DFT (r2SCAN) run on ZrInMgN3 (P21/m) finished: formation energy = -1.0 eV per atom
r2SCAN+U run on Co3AsO6 (R3) finished: volume = 10 Å³ per atom
r2SCAN+rVV10 run on Al5Cd6NaAs4S8 (R3m) finished: bulk modulus = 63 GPa
DFT (r2SCAN) run on Ir5RuMnMo (Amm2) finished: bulk modulus = 318 GPa
DFT (r2SCAN) run on Zn2VHf (R-3m) finished: volume = 16 Å³ per atom
r2SCAN+U run on CrAlO3 (R-3) finished: bulk modulus = 244 GPa
DFT (r2SCAN) run on AuPd2Fe (P4/mmm), (100) slab finished: surface energy = 1.7 J/m²
DFT (r2SCAN) run on La2PtO5 (C2/m) finished: density = 8.03 g/cm³, energy above competing phases = 22 meV/atom, cohesive energy = 6.07 eV/atom
hybrid DFT (HSE06) run on MnLaPO (P4/nmm) finished: computed band gap = 1.9 eV [measured: band gap = 1.0 eV (295 K, infrared transmission)]
DFT (r2SCAN) run on Sn4FeTa (P4/nbm) finished: magnetisation μ0M in r2SCAN = 0.00 T
DFT (r2SCAN) run on Co9H7 (P-31m) finished: shear modulus = 92 GPa, Young's modulus = 235 GPa
DFT (r2SCAN) run on La3Au5Si2 (P4/mmm) (remark: the magnetic order is undecided) finished: largest atomic moment = 0.20 μB, magnetisation = 0.05 T, size of the spin polarisation at Fermi level = 4 %